Computed values

## tetragonal MgSn2ZnO4 [P4/nmm], at 3 GPa
optB86b-vdW results
computed band gap: 1.30 eV

## tetragonal CoCuAl2 [P4/mmm]
AM05 results
computed band gap: 0.00 eV

## tetragonal cesium silver bismuth chloride [P4/mmm]
GGA-PBEsol results
computed band gap: 0.00 eV
experiment: Cs2AgBiCl6 (Fm-3m): band gap = 2.8 eV (indirect)

## wurtzite zinc oxide [P6_3mc], +1.5% uniaxial strain along [11-20], other dimensions held
GGA-PBEsol results
computed band gap: 0.68 eV
experiment: unstrained ZnO (wurtzite, P63mc): band gap = 3.2 eV

## tetragonal BaMn2Sb2 [I4/mmm]
DFT-LDA results
computed band gap: 0.00 eV
experiment: band gap = 0.41 eV (tetragonal ThCr2Si2-type, four-probe electrical resistivity)

## tetragonal Tl2InGaSe4 [I-42m], +3% uniaxial strain along [001]
HSE06@PBE results
computed band gap: 1.27 eV

## Ga2B3N3As2 [Cm]
GGA-PBEsol results
computed band gap: 0.41 eV

## trigonal AlB3N3P [P3m1], at 1.5 GPa
DFT-LDA results
computed band gap: 0.00 eV

## hexagonal perovskite cesium magnesium chloride
r2SCAN+rVV10 results
computed band gap: 6.16 eV
experiment: band gap = 8.5 eV

## orthorhombic carbon dioxide [Ima2]
revPBE+D3(BJ) results
computed band gap: 7.05 eV

## β-tin nitride, -4.5% uniaxial strain along [0001], other dimensions held
PBE0@PBE results
computed band gap: 2.16 eV
experiment: unstrained Sn3N4 (γ, spinel, Fd-3m): band gap = 1.55 eV

## monoclinic Hf2Sn2S7Te [Cm], at 2 GPa
LAK results
computed band gap: 0.38 eV

## baddeleyite-type titanium dioxide [P2_1/c]
r²SCAN results
computed band gap: 2.66 eV
experiment: TiO2 (phase not stated): band gap = 3.03 eV (300 K)

## Zr2TeS2Se, 2D sheet, on the lattice of Sn2TeS2Se
HSE results
remark: doubtful: the step to a band edge, which was taken from another method's bands, may not hold here
computed band gap: 0.52 eV

## rhombohedral GaAl3O6 [R3], +2% uniaxial strain along [11-20]
GGA-PBEsol results
computed band gap: 4.59 eV
experiment: GaAl3O6 (alloy, R-3c): band gap = 7.88 eV (film, XPS energy-loss onset)

## Ba2TiSnO6 [Amm2], +2.4% uniaxial strain along [001]
GGA-PBEsol results
computed band gap: 2.08 eV